DFT results

- AuNbZn4 [P6/mmm]: r2SCAN meta-GGA 4d orbital population per Nb atom (occupied states) 5.3, DOS-weighted average of E − EF over occupied Nb 4d states -2.11 eV, 5d orbital population per Au atom (occupied states) 9.7, DOS-weighted average of E − EF over occupied Au 5d states -4.98 eV, 3d orbital population per Zn atom (occupied states) 10, DOS-weighted average of E − EF over occupied Zn 3d states -7.72 eV
- AsRhY2 [Amm2]: r2SCAN meta-GGA CIELAB lightness 74, a* value -1, CIELAB b* -1, C*ab 1
- Ag(VO)2(PO4)2 [P21/c]: r²SCAN+U hole effective mass along the a axis 7.6 m₀
- Al2MnNiRh2Ti2 [P-4m2]: r2SCAN meta-GGA average Bader charge of Ti 1.42 e, average Bader charge of Mn -0.79 e, average Bader charge of Ni -0.97 e, average Bader charge of Rh -2.26 e, average Bader charge of Al 1.71 e
- Ba3CeN8Re2 [P-3m1]: HSE06 hybrid DFT computed band-gap energy 2.33 eV
- F6KPuSn [P3]: HSE06 hybrid DFT computed band-gap energy 3.62 eV
- Ag3La [Pmmn]: r2SCAN meta-GGA ρ × λ (worst axis) 26.4 ×10⁻¹⁶ Ω m²
- O9P2V2Zn [Pnma]: r²SCAN+U E above hull 56 meV per atom, crystallographic density Dx 3.89 g/cm³
- Yb2Au3Sn2 [R-3m]: r2SCAN meta-GGA volume per atom 22.3 Å³ per atom [observed: volume = 21.99 Å³/atom (294 K, diffraction)]
- Zr3NiRh2Zn3 [P-62m]: r2SCAN meta-GGA ⟨ε2^inter⟩ (800–2500 nm) 47
- FrMnF3 [R-3m]: HSE06 hybrid DFT computed band-gap energy 4.86 eV
- Pd3S2 [R32]: r2SCAN meta-GGA unscreened Drude ħω_p 3.22 eV, lowest principal unscreened plasma frequency 3.17 eV, energy of the lowest-lying plasmon 19.93 eV, localised surface plasmon Q factor (−ε1/ε2) for 633 nm light 0.30, solar absorptance αs (opaque) 40 %, daylight transmittance of a 10 nm film 32 %
- ordered Ba0.75Ca0.25 [P2/m]: r2SCAN meta-GGA volume per atom 58.9 Å³ per atom
- GaIr2Mg2 [Immm]: r2SCAN meta-GGA electronic density of states at the Fermi level N(EF) 0.33 per eV per atom
- LaCu3Al2 [Cmcm]: r2SCAN meta-GGA unscreened Drude ħω_p 3.51 eV, lowest principal unscreened plasma frequency 3.36 eV, energy of the lowest-lying plasmon 13.02 eV, solar absorptance αs (opaque) 41 %, daylight transmittance of a 10 nm film 22 %, spectral width of the hyperbolic regime 0.00 eV
- K2Li14O14Pb3 [Immm]: r²SCAN shifted to the HSE06 gap direct absorption onset at α = 1 μm⁻¹ 3.71 eV, computed absorption onset relative to the band gap 0.28 eV, direct absorption onset at α = 10 μm⁻¹ 4.17 eV, direct optical absorption coefficient α at λ = 589 nm 0.00 per μm, ideal solar cell efficiency for a 0.5 μm thick absorber with direct absorption only 0.5 %
- BeCdS2 [I-42d]: r²SCAN + SOC SO split-off energy 0.077 eV, spin splitting ΔEVB 0.00 meV, spin-splitting coefficient αVB 0.10 eV Å, conduction-band spin splitting Δc 0.00 meV
- CaI6Sr2 [C2/m]: r²SCAN+rVV10 shifted to the HSE06 gap refractive index n for 589 nm light polarised at 39° to the c axis 1.93, refractive index nb at 589 nm 1.94, refractive index at 589 nm in a direction 47° from the a axis 1.94
- F12Mn3Rb4Sr [Im-3m]: r²SCAN+U maximum spin moment within an atomic sphere 4.18 μB
- Sc2Te4Zr [C2/m]: r²SCAN+rVV10 elastic shear modulus 33.1 GPa, Young's modulus E 82.7 GPa, Poisson's ratio 0.25, crystallographic density Dx 5.82 g/cm³, bulk modulus B 54.5 GPa, universal anisotropic index 0.54
- Ca3Cu8Ag [R3m]: r2SCAN meta-GGA incompressibility 82 GPa
- Hf2Ni2Pt [P4/mbm]: r2SCAN meta-GGA absolute value of the nuclear quadrupole coupling constant of nickel 35.8 MHz, position of the highest-frequency peak in the nickel NQR spectrum 17.9 MHz
- BaKO7Si2Y [P21/c]: r2SCAN meta-GGA minimum Si–O interatomic distance 1.61 Å, minimum Y–O interatomic distance 2.20 Å, minimum Ba–O interatomic distance 2.72 Å, minimum K–O interatomic distance 2.77 Å
- Al6CaPd4 [P-6m2]: r2SCAN meta-GGA Re(ε) at 633 nm -12, imaginary part of the dielectric function at 633 nm 12
- O6Sr2TaZn [P21/c]: r2SCAN meta-GGA m(Zn) 0.14 μB
- Nb6VZn [I4/mmm]: r2SCAN meta-GGA net magnetic moment μ 0.00 μ_B/atom
- AlMgZn4 [Immm]: r2SCAN meta-GGA Re(ε) at 633 nm -32, imaginary part of the dielectric function at 633 nm 30
- Ga7In5 [P1]: r2SCAN meta-GGA electronic density of states at the Fermi level N(EF) 0.35 per eV per atom
- Cs2F6LiTi [C2/m]: r²SCAN+U Vzz(Cs) 3.35 ×10²¹ V/m², Cs-site field-gradient asymmetry parameter 0.07, absolute value of the nuclear quadrupole coupling constant of cesium 0.278 MHz, position of the highest-frequency peak in the cesium NQR spectrum 0.059 MHz, Vzz(Li) 0.141 ×10²¹ V/m², Li-site field-gradient asymmetry parameter 0.61
- Ag2AlInSr [Imm2]: r2SCAN meta-GGA CIELAB lightness 86, a* value -3, CIELAB b* 4, C*ab 4
- Ca6Ge2NF [Fm-3m]: r2SCAN meta-GGA band gap pressure coefficient -23.8 meV/GPa, computed V(dE_g/dV) 1.28 eV, computed slope of the minimum direct gap vs. ln(V/V0) 1.28 eV, bulk modulus B 53.8 GPa
- MnMo5 [Cmmm]: r2SCAN meta-GGA Mo–Mo nearest-neighbor distance 2.67 Å, minimum Mo–Mn interatomic distance 2.71 Å